With DFT-PBEsol, we obtain for Ru2PtNi (P2/m, No. 10) (at p = 5 GPa) a mean atomic volume of 13 Å^3/atom.
With DFT (LDA), we obtain for FeSb2 (Pnnm, No. 58) a mean atomic volume of 19 Å^3/atom. In the lab, it shows a volume of 20.32 Å³/atom (diffraction).
With PET-OMat-S+D3(BJ) (machine-learned potential), we obtain for CaH2O2 (P-3m1, No. 164) a mean atomic volume of 11 Å^3/atom. As measured, it has a volume of 10.84 Å³/atom (83 K, diffraction).
Calculations on RhCu3 (Cmmm, No. 65) (+0.75% equibiaxial strain in (001)) with DFT-PBE yield a mean atomic volume of 13 Å^3/atom.
With PET-OMat-S (machine-learned potential), we obtain for ordered Sn0.625Ge0.125Si0.25 (Cm, No. 8) a mean atomic volume of 31 Å^3/atom.
Calculations on BiPO4 (Cmcm, No. 63) (at p = 6 GPa) with PET-OMAD-S (machine-learned potential) yield a mean atomic volume of 13 Å^3/atom. As measured, BiPO4 (P21/m) at ambient pressure has a volume of 13.44 Å³/atom (diffraction).
Calculations on Al4HfZrC5 (R3m) (+0.75% uniaxial strain along [11-20]) with DFT-PBE yield a mean atomic volume of 12 Å^3/atom.
Calculations on Ga3AlP3As (R3m, No. 160) (+2% equibiaxial strain in (0001)) with PET-OMAD-S+D3(BJ) (machine-learned potential) yield a mean atomic volume of 21 Å^3/atom.
Calculations on InGaAlP3 (P3m1, No. 156) with DFT-PBE yield a mean atomic volume of 23 Å^3/atom.
Calculations on ZrTa2Nb3N6 (Cm, No. 8) with DFT-PBEsol yield a mean atomic volume of 11 Å^3/atom.
With PET-OMat-S (machine-learned potential), we obtain for ordered SrS0.25Se0.75 (R-3m, No. 166) (-0.5% uniaxial deformation along [11-20]) a mean atomic volume of 30 Å^3/atom.
With SevenNet-l3i5 (machine-learned potential), we obtain for Zn3SSe2 (Imm2, No. 44) a mean atomic volume of 22 Å^3/atom.
Calculations on alpha-MgCl2 (R-3m) (at 1 GPa) with DFT (LDA) yield a mean atomic volume of 20 Å^3/atom. Measurements on MgCl2 (R-3m) at ambient pressure find a volume of 21.88 Å³/atom (diffraction).
With DFT (r2SCAN), we obtain for ZrNbO4 (P21212, No. 18) a mean atomic volume of 12 Å^3/atom.
With LAK, we obtain for Mo2Ru5Co (Amm2) (+2% biaxial strain in the (010) plane) a mean atomic volume of 15 Å^3/atom.
With MACE-MPA-0 (machine-learned potential), we obtain for CsAgO (I4/mmm, No. 139) (initial space group I4/mmm) a mean atomic volume of 28 Å^3/atom. In experiments on CsAgO (I4/mmm), the volume is 26.96 Å³/atom (diffraction).
Calculations on cubic perovskite CsPbBr3 (+1% equibiaxial strain in (111)) with PET-OMat-S (machine-learned potential) yield a mean atomic volume of 44 Å^3/atom. Measurements on unstrained CsPbBr3 (Pm-3m) find a volume of 40.45 Å³/atom (diffraction).
Calculations on alpha-SnSe (Pnma, No. 62) (-1.2% equibiaxial strain in (100)) with rev-vdW-DF2 yield a mean atomic volume of 27 Å^3/atom. In the lab, unstrained SnSe (Fm-3m) shows a volume of 27.27 Å³/atom (diffraction).
With DFT-PBEsol, we obtain for Cu2GeSTe2 (P3m1) a mean atomic volume of 19 Å^3/atom.
With DFT-PBEsol, we obtain for Zr3Si3P8 (P-6, No. 174) (at p = 15 GPa) a mean atomic volume of 16 Å^3/atom.
With MACE-MPA-0 (machine-learned potential), we obtain for Ta4CN3 (Cmmm, No. 65) a mean atomic volume of 11 Å^3/atom.
Calculations on ordered GaSe0.5S0.5 (P-6m2, No. 187) (+2% uniaxial deformation along [1-100]) with PET-OMAD-S+D3(BJ) (machine-learned potential) yield a mean atomic volume of 22 Å^3/atom.
Calculations on BaSrHfZrO6 (R-3m, No. 166) (+1% uniaxial deformation along [1-100]) with PET-MAD-S 1.6 (machine-learned potential) yield a mean atomic volume of 14 Å^3/atom.
With DFT (r2SCAN), we obtain for SnMgSiGeN4 (Cm, No. 8) (+2% equibiaxial strain in (001)) a mean atomic volume of 13 Å^3/atom.
Calculations on Ru2PS2Br (P21, No. 4) (+0.75% equibiaxial strain in (001)) with DFT (LDA) yield a mean atomic volume of 16 Å^3/atom.
With PBE+U, we obtain for rutile NiF2 a mean atomic volume of 11 Å^3/atom. As measured, it has a volume of 11.11 Å³/atom (diffraction).
Calculations on inverse Heusler Mn2CoSi (F-43m) with PET-OMat-S (machine-learned potential) yield a mean atomic volume of 11 Å^3/atom.
With PET-OMat-S+D3(BJ) (machine-learned potential), we obtain for ordered AlSb0.75P0.25 (P-43m, No. 215) a mean atomic volume of 27 Å^3/atom.
Calculations on MgSnO2 (Pmm2) with PBE+D3(BJ) yield a mean atomic volume of 16 Å^3/atom.
Calculations on ordered Sn0.5Ge0.5Se2 (P21/c, No. 14) with PET-OMat-S (machine-learned potential) yield a mean atomic volume of 28 Å^3/atom.
With SevenNet-0+D3(BJ) (machine-learned potential), we obtain for 2H-SnS2 (P-3m1, No. 164) (+2.4% equibiaxial strain in (0001)) a mean atomic volume of 23 Å^3/atom.
Calculations on Ag3Cu5O4 (Cm) with PET-MAD-S 1.6+D3(BJ) (machine-learned potential) yield a mean atomic volume of 14 Å^3/atom.